{"compound": "SnMoGe2", "space_group": "Pmc21", "method": "GGA-PBEsol", "enthalpy of formation [eV atom⁻¹]": 0.25}
{"compound": "Al3B2As5", "space_group": "Imm2", "method": "HSE", "distance from arsenic to the furthest atom in its first coordination sphere [Å]": 2.450}
{"compound": "SrCaMgN6C6O6", "space_group": "R3", "method": "HISS", "computed E_gap [eV]": 6.52}
{"compound": "Au2AsPO8", "space_group": "C2", "method": "r²SCAN", "unit cell dimension c [Å]": 7.820, "theoretical density [g/cc]": 5.898, "conventional-cell β [°]": 96.90}
{"compound": "NaBiHf2O6", "space_group": "R3", "system": "+3% uniaxial strain along [11-20]", "method": "GGA-PBEsol", "static dielectric constant ε0": 33.9}
{"compound": "ZrRhSb", "space_group": "F-43m", "method": "r²SCAN", "bulk modulus B0 [GPa]": 149}
{"compound": "Mg2HgZnSe4", "space_group": "Pmm2", "method": "GGA-PBEsol", "remark": "doubtful", "directionally averaged hole effective mass (harmonic mean) [mₑ]": 0.312}
{"compound": "Mg3HgO4", "space_group": "C2/m", "method": "PET-MAD-S 1.6 (machine-learned potential)", "bulk modulus B0 [GPa]": 137}
{"compound": "TiTa2W3", "space_group": "P4/mmm", "method": "GGA-PBEsol", "softest optical mode frequency at q = 0 (negative if unstable) [cm-1]": 65.15, "phonon-limited basal-plane resistivity at 300 K [μΩ·cm]": 10.66, "phonon-limited resistivity along the c axis at 300 K [μΩ·cm]": 12.89, "EPC constant λ": 0.632, "mean free path le of conduction electrons at 300 K [nm]": 5.788}
{"compound": "HfPdGa", "space_group": "P-6m2", "method": "LDA", "volume [Å3/atom]": 16.0, "measured": "HfPdGa (P-62c): volume 16.99 Å³/atom (293 K, diffraction)"}
{"compound": "VWCN", "space_group": "Pmn21", "method": "HSE", "electronic density of states near the Fermi level (within about 0.2 eV) [states/eV per atom]": 0.066}
{"compound": "ZrSn3S6Te2", "space_group": "P3m1", "method": "r2SCAN+D3(BJ)", "volume [Å3/atom]": 25.0}
{"compound": "Au3Zn", "space_group": "P-6m2", "method": "MACE-MPA-0 (machine-learned potential)", "softest optical mode frequency at q = 0 (negative if unstable) [cm-1]": 35.50}
{"compound": "Hg4Mg2SeTe5", "space_group": "Cm", "method": "HSE", "directionally averaged hole effective mass (harmonic mean) [mₑ]": 0.149}
{"compound": "NaLiCdO2", "space_group": "P3m1", "system": "+3% biaxial strain in the (11-20) plane, other dimensions held", "method": "r2SCANh", "computed direct gap Eg,dir [eV]": 2.092}
{"compound": "CsRb3TeSe", "space_group": "I212121", "method": "r²SCAN", "directionally averaged hole effective mass (harmonic mean) [mₑ]": 2.258, "maximum zone-centre vibrational frequency of the computational cell [cm-1]": 97.04, "mixing energy relative to CsRb3Te2 and CsRb3Se2 in the P-4m2 structure [meV/atom]": 5.693}
{"compound": "Co3Ga2B2", "space_group": "Cmmm", "method": "PET-OMat-S (machine-learned potential)", "GH [GPa]": 60.00, "VRH Young's modulus [GPa]": 161.6, "VRH Poisson's ratio": 0.346, "aggregate compressional wave velocity VP [km/s]": 5.660, "transverse elastic wave velocity in the polycrystal [km/s]": 2.744, "Debye temperature from elastic wave velocities [K]": 425.3}
{"compound": "FrKI2", "space_group": "R-3m", "system": "+3% biaxial strain in the (0001) plane", "method": "DD-r2SCANH", "computed E_gap [eV]": 6.08}
{"compound": "Rb3La3S3Te2Se", "space_group": "Cm", "method": "BEEF-vdW", "enthalpy of formation [eV atom⁻¹]": -1.80}
{"compound": "TiSeHI", "space_group": "Cm", "method": "r2SCAN+D3(BJ)", "computed E_gap [eV]": 0.97}
{"compound": "ScAgIn", "space_group": "Amm2", "method": "WC", "electronic density of states near the Fermi level (within about 0.4 eV) [states/eV per atom]": 0.723}
{"compound": "Hf3CN2", "space_group": "I4/mmm", "method": "GGA-PBEsol", "enthalpy of formation [eV atom⁻¹]": -1.71}
{"compound": "ZnAl4As4S", "space_group": "R3m", "method": "GGA-PBEsol", "volume [Å3/atom]": 22.2}
{"compound": "Cs2SnBr4I2", "space_group": "I4/mmm", "method": "GGA-PBEsol", "c44 [GPa]": 7.51, "VRH Poisson's ratio": 0.282, "aggregate compressional wave velocity VP [km/s]": 1.987, "transverse elastic wave velocity in the polycrystal [km/s]": 1.094, "Debye temperature from elastic wave velocities [K]": 108.1}
{"compound": "LiAgGa2S4", "space_group": "I-42m", "system": "+2.4% biaxial strain in the (001) plane", "method": "GW (G0W0 from r2SCAN)", "computed direct gap Eg,dir [eV]": 2.732}
{"compound": "hafnium diselenide", "space_group": "Pbca", "method": "HSE", "computed direct gap Eg,dir [eV]": 1.569, "measured": "HfSe2 (1T, P-3m1): smallest direct gap 2.02 eV (reflectivity)"}
{"compound": "Ta3Mo2WB6", "space_group": "C2", "method": "HSE", "enthalpy of formation [eV atom⁻¹]": -0.73}
{"compound": "ZrMo2SiC4", "space_group": "P3m1", "method": "r²SCAN", "length of lattice vector a [Å]": 3.429, "unit cell dimension c [Å]": 10.13, "theoretical density [g/cc]": 5.783, "average nearest-neighbor distance [Å]": 1.984, "shortest Si–X distance (X in the first shell) [Å]": 1.859, "distance from silicon to the furthest atom in its first coordination sphere [Å]": 2.040}
{"compound": "Fr2NbSeI5", "space_group": "I4mm", "system": "on the lattice of Fr2NbSeBr5", "method": "revM06", "computed E_gap [eV]": 2.90}
{"compound": "LiBrF2", "space_group": "P63/mmc", "method": "r2SCAN+D3(BJ)", "softest optical mode frequency at q = 0 (negative if unstable) [cm-1]": -75.96}
{"compound": "Ge4SeTe3", "space_group": "Cmmm", "method": "HISS", "computed E_gap [eV]": 0.26}
{"compound": "K3TaSe3S", "space_group": "Cm", "method": "N12", "computed E_gap [eV]": 2.46}